Computed values

With PBE, we obtain for AgBa₂Sb [Fm3̄m] (remark: without LO-TO splitting) a maximum zone-center phonon frequency (no LO-TO splitting) of 87 1/cm.
With PET-OMat-S (machine-learned potential), we obtain for Mn3Co3Sn2 [P-4m2] (remark: without LO-TO splitting) a maximum zone-center phonon frequency (no LO-TO splitting) of 257 1/cm.
With MACE-MPA-0 (machine-learned potential), we obtain for Fe3Co2Mn7 [P-4m2] (remark: without LO-TO splitting) a maximum zone-center phonon frequency (no LO-TO splitting) of 203 1/cm.
With PBEsol, we obtain for AgBr₂K [P3̄m1] (remark: without LO-TO splitting) a maximum zone-center phonon frequency (no LO-TO splitting) of 149 1/cm.
Calculations on cubic diamond (carbon) (ε_biax = +1% in the (111) plane) with AIREBO (force field) (remark: without LO-TO splitting) yield a maximum zone-center phonon frequency (no LO-TO splitting) of 1610 1/cm. Experiment gives unstrained C (diamond, Fd-3m) a highest zone-centre phonon of 1332 cm⁻¹ (single crystal, Raman).
With PBE+D4, we obtain for Ag₂BaSe₂ [I4/mmm] (ε_biax = +2% in the (001) plane) (remark: without LO-TO splitting) a maximum zone-center phonon frequency (no LO-TO splitting) of 162 1/cm.
Calculations on a two-dimensional (2D) nanosheet of gallium(II) selenide (GaSe) (+0.8% in-plane biaxial strain) with MACE-MPA-0 (machine-learned potential) (remark: without LO-TO splitting) yield a maximum zone-center phonon frequency (no LO-TO splitting) of 278 1/cm.
Calculations on Al₂AsP [P3m1] (ε_biax = -0.75% in the (0001) plane) with PBEsol (remark: without LO-TO splitting) yield a maximum zone-center phonon frequency (no LO-TO splitting) of 462 1/cm.
With PBE, we obtain for diamond cubic elemental silicon (remark: without LO-TO splitting) a maximum zone-center phonon frequency (no LO-TO splitting) of 503 1/cm. In the lab, Si (Fd-3m) shows a highest zone-centre phonon of 521 cm⁻¹ (diamond, Raman scattering).
Calculations on B2NP [P3m1] (+2% biaxial strain in the (11-20) plane, other dimensions held) with PET-MAD-S 1.6 (machine-learned potential) (remark: without LO-TO splitting) yield a maximum zone-center phonon frequency (no LO-TO splitting) of 952 1/cm.
Calculations on CuGaSSe [Cc] with PBE (remark: without LO-TO splitting) yield a maximum zone-center phonon frequency (no LO-TO splitting) of 316 1/cm.
With PET-OMat-S (machine-learned potential), we obtain for sodium iron arsenide (NaFeAs) [P4/nmm] (uniaxial strain ∥ [001]: -1%) (remark: without LO-TO splitting) a maximum zone-center phonon frequency (no LO-TO splitting) of 277 1/cm. When unstrained NaFeAs (P4/nmm) is measured, the highest zone-centre phonon is 281 cm⁻¹ (single crystal, polarised Raman scattering).
With PBEsol, we obtain for Al₂PSb [R3m] ([11̄00]–[112̄0] shear strain: +3.6%) (remark: without LO-TO splitting) a maximum zone-center phonon frequency (no LO-TO splitting) of 418 1/cm.
With LDA, we obtain for GeSnTe₄ [Cmc2₁] (remark: without LO-TO splitting) a maximum zone-center phonon frequency (no LO-TO splitting) of 160 1/cm.
Calculations on indium(II) telluride (InTe) [P6₃/mmc] with PET-OMAD-S+D3(BJ) (machine-learned potential) (remark: without LO-TO splitting) yield a maximum zone-center phonon frequency (no LO-TO splitting) of 209 1/cm.
Calculations on thallium gallium ditelluride (TlGaTe₂) [R3̄m] with PBEsol (remark: without LO-TO splitting) yield a maximum zone-center phonon frequency (no LO-TO splitting) of 159 1/cm.